Simulation summary

optB88-vdW predicts that wurtzite beryllium oxide (space group P6$_{3}$mc, hexagonal) has a formation energy from the elements of -3.05 eV atom⁻¹. As measured, BeO (P63mc) has a formation enthalpy of -610.9 kJ/mol (hexagonal, 293 K).
HSE06+D3 predicts that tetragonal barium tungstate has a formation energy from the elements of -2.68 eV atom⁻¹. In experiments on BaWO4 (I41/a), the formation enthalpy is -402 kcal/mol (298 K).
r2SCAN-L gives PdTe2 (space group P-3m1) a formation energy from the elements of -0.31 eV atom⁻¹. When it is measured, the formation enthalpy is -75.75 kJ/mol (298.15 K, solution calorimetry).
GGA-PBEsol gives cotunnite (PbCl2) (space group Pnma) a formation energy from the elements of -1.20 eV atom⁻¹. When it is measured, the formation enthalpy is -359.5 kJ/mol (at 298 K).
r2SCAN+rVV10 gives Zr$_{2}$InC MAX phase a formation energy from the elements of -0.85 eV atom⁻¹.
PET-MAD (a learned potential that was trained on r2SCAN), at its own relaxed structure and not DFT's predicts that Sc$_{5}$Si$_{3}$ (space group P6$_{3}$/mcm, hexagonal) has a formation energy from the elements of -0.83 eV atom⁻¹. Measurements on it find a formation enthalpy of -0.9316 eV/atom (solute-solvent drop calorimetry at 1473 K).
r2SCAN, corrected for spin-orbit coupling gives CsCdAuS$_{2}$ (space group Cmme, orthorhombic) a formation energy from the elements of -0.88 eV atom⁻¹.
PET-MAD (a learned potential that was trained on r2SCAN), at its own relaxed structure and not DFT's gives covellite copper monosulfide (space group P6$_{3}$/mmc, hexagonal) a formation energy from the elements of -0.27 eV atom⁻¹. In experiments on CuS (P63/mmc), the formation enthalpy is -53.1 kJ/mol, or -0.275 eV/atom (298 K).
rev-vdW-DF2 gives Tl$_{2}$Hg$_{3}$Te$_{4}$ (space group C2/c, monoclinic) a formation energy from the elements of -0.16 eV atom⁻¹.
PBE+D3 predicts that CsBa$_{2}$SnS$_{4}$Cl (space group P2$_{1}$/c, monoclinic) has a formation energy from the elements of -1.67 eV atom⁻¹.
GGA-PBE gives B2 PdIn a formation energy from the elements of -0.49 eV atom⁻¹. Measurements on it find a formation enthalpy of -122.8 kJ/mol (powder, 320 K, liquid-tin solution calorimetry).
r2SCAN, corrected for spin-orbit coupling gives lanthanum tritelluride (space group Cmcm, orthorhombic) a formation energy from the elements of -1.24 eV atom⁻¹.
GGA-PBE gives wurtzite GaN (space group P63mc) a formation energy from the elements of -0.44 eV atom⁻¹. As measured, GaN (P63mc) has a formation enthalpy of -160 kJ/mol (298 K, thermochemical tables).
BEEF-vdW gives NaTl-type LiIn a formation energy from the elements of -0.22 eV atom⁻¹.
RPA gives gamma′-Ni3Al (space group Pm-3m) (on the r2SCAN structure) a formation energy from the elements of -0.43 eV atom⁻¹. Measurements on Ni3Al (Pm-3m) find a formation enthalpy of -0.3907 eV/atom (298 K).
vdW-DF3-opt2 gives dimorphite (tetraarsenic trisulfide) a formation energy from the elements of -0.10 eV atom⁻¹.